First-principles data

Crystal, Symmetry, Method, Result, experimental value
cubic yttrium hydride oxide, F4̄3m, GGA-PBE, average volume per atom 12.4 Å³/atom, -
rhombohedral NiO₃Tc, R3c, r2SCAN+rVV10, total magnetic moment per atom 0.00 Bohr magnetons per atom, -
monoclinic Al₂BeGd₂Li, C2/m, r2SCAN meta-GGA, average volume per atom 19.6 Å³/atom, -
monoclinic AsLiSe₂, Cc, HSE06 hybrid DFT, calculated smallest valence-to-conduction band separation at the same k-point 1.01 eV, band gap 1.11 eV (powder)